DSH run on C2H6Cl5TaSe [Cmc21] finished: computed E_g (direct) = 4.686 eV
DSH run on rhombohedral COS [R3m, No. 160] finished: computed E_g (direct) = 8.949 eV
MN12-SX run on monoclinic C₈H₄N₂Se₂ [P2₁/c, No. 14], under 1.5 GPa finished: computed E_g (direct) = 3.617 eV
DD-r²SCANH run on beta-O₂Te finished: computed E_g (direct) = 4.087 eV; vs experiment: optical gap 3.7 eV (optical absorption)
DFT-HSE06 run on rhombohedral Pb₄Se₃SnTe₂ [R3m, No. 160] finished: computed E_g (direct) = 0.715 eV
DFT-r2SCAN run on tetragonal O₂Sn [I4/m, No. 87], +3.38% shear deformation between [100] and [001] finished: computed E_g (direct) = 2.756 eV; vs experiment: unstrained O2Sn (rutile, P42/mnm): band gap 3.62 eV (298 K)
HSE06+D3(BJ) run on monoclinic C₃H₃FN₂O₃ [P2₁/m, No. 11] finished: computed E_g (direct) = 4.717 eV
HSE06@PBE run on rhombohedral AlO₆Y₃ [R3, No. 146], under 3 GPa finished: computed E_g (direct) = 6.505 eV
DFT (LDA) run on orthorhombic GeSe₄SrZn [Ama2, No. 40] finished: computed E_g (direct) = 1.504 eV
DFT-r2SCAN run on orthorhombic O₂Sr [Pnma, No. 62], (001)-plane biaxial strain: -1.6% finished: computed E_g (direct) = 3.264 eV
HSE06+D3 run on C2H12Ga2N2 [P21/c], at 0.5 GPa finished: computed E_g (direct) = 6.061 eV
GW (G0W0 from HSE06) run on orthorhombic CO₂ [Pbcn, No. 60], under 4.5 GPa finished: computed E_g (direct) = 10.87 eV
DFT-HSE06 run on rhombohedral Cd₅Hg₂Se₂Te₅ [R3m, No. 160] finished: computed E_g (direct) = 0.361 eV
GW (G0W0 from r²SCAN) run on InSiTe₃, sheet finished: computed E_g (direct) = 1.997 eV
DFT-r2SCAN run on trigonal Al₂O₆Te [P3̄1m, No. 162], (112̄0)-plane biaxial strain: +3% finished: computed E_g (direct) = 2.041 eV
DSH run on Na3TeF [Pm-3m], +1.5% biaxial strain in the (001) plane, other dimensions held finished: computed E_g (direct) = 3.996 eV
r²SCANh run on monoclinic C₆H₁₄N₄O₆ [P2₁/c, No. 14], (100)-plane biaxial strain: +3% finished: computed E_g (direct) = 4.461 eV
DSH run on monoclinic C₂₀H₈S₂ [P2₁/c, No. 14], under 2 GPa finished: computed E_g (direct) = 3.244 eV
HISS run on CI2Se4 [Pna21], at 4 GPa finished: computed E_g (direct) = 2.431 eV, hole effective mass (harmonic mean over directions) = 1.377 m_0
DFT-HSE06 run on tetragonal Cu₂O₄Zn [I4₁/a, No. 88], (001)-plane biaxial strain: +2.4% finished: computed E_g (direct) = 1.766 eV
rSCAN run on cubic Ne [Fm3̄m, No. 225] finished: computed E_g (direct) = 13.19 eV; vs experiment: Ne (Fm-3m): band gap 21.58 eV (at an unstated temperature, by optical transmission, on a film)
HSE12s run on trigonal Cd₂Hg₄S₃Se₃ [P3m1, No. 156] finished: computed E_g (direct) = 0.520 eV
HSE06@PBE run on trigonal BaCd₂P₂ [P3̄m1, No. 164], (112̄0)-plane biaxial strain: +1.5% finished: computed E_g (direct) = 1.242 eV; vs experiment: unstrained BaCd2P2 (P-3m1): band gap 1.51 eV (extrapolated with Varshni's formula, for 0 K, by photoluminescence)
MS-PBEl run on Be3PbS4 [P-43m] finished: computed E_g (direct) = 1.838 eV
r²SCAN50 run on CsSbH [C2/m] finished: computed E_g (direct) = 3.074 eV
GW (G0W0 from r²SCAN) run on rhombohedral BiCd₂O₆Sb [R3̄, No. 148] finished: computed E_g (direct) = 3.189 eV, median energy of optical excitations = 7.893 eV
TASK run on hexagonal ordered In₀.₂₅Al₀.₇₅Te [P6₃mc, No. 186] finished: computed E_g (direct) = 2.606 eV
DFT-HSE06 run on hexagonal MgSeSnTe [P6₃mc, No. 186] finished: computed E_g (direct) = 1.726 eV, hole effective mass (harmonic mean over directions) = 0.438 m_0
r²SCAN+rVV10 run on monoclinic C₄H₄O₂ [P2₁, No. 4], (001)-plane biaxial strain: +3%, cell clamped out of plane finished: computed E_g (direct) = 4.024 eV
DFT-HSE06 run on orthorhombic AlN₃ScY [Imm2, No. 44] finished: computed E_g (direct) = 2.285 eV
r²SCAN0 run on monoclinic C₁₀H₁₂N₂ [Cc, No. 9], under 1.5 GPa finished: computed E_g (direct) = 4.802 eV
sX-LDA run on monoclinic Cd₂K₂SrTe₄ [C2/m, No. 12], (010)-plane biaxial strain: -2.4% finished: computed E_g (direct) = 1.525 eV